Sc2PbB3 [P-6m2], no spin
functional: r2SCAN+rVV10
volume per atom: 13.8 Å³ per atom

Sc2Zr2Tl4C3 [No. 164]
functional: r²SCAN
volume per atom: 19.2 Å³ per atom

KNbTe2 [No. 194]
functional: r2SCAN+rVV10
volume per atom: 27.9 Å³ per atom

Pb21IrV6O28(PO4)7 [No. 146]
functional: r2SCAN+rVV10
volume per atom: 14.2 Å³ per atom

Cs4SnSe4 [No. 215]
functional: r²SCAN
volume per atom: 42.7 Å³ per atom

TaNb38O40 [No. 75]
functional: r²SCAN
volume per atom: 12.4 Å³ per atom

Sr3Cu3Mn2O4S3 [No. 25]
functional: r²SCAN
volume per atom: 15.4 Å³ per atom

eulytite (bismuth orthosilicate)
functional: r²SCAN
volume per atom: 14.4 Å³ per atom
measured: volume 14.38 Å³/atom (diffraction)

Mn11Sb2O14 [No. 166]
functional: r2SCAN+U
volume per atom: 13.3 Å³ per atom

AgMgZnAlO4 [No. 7]
functional: r²SCAN
volume per atom: 12.2 Å³ per atom

NaLa3GeS3 [I4132]
functional: r2SCAN+rVV10
volume per atom: 26.9 Å³ per atom

PbGd4Se3 [No. 166]
functional: r2SCAN+rVV10
volume per atom: 26.1 Å³ per atom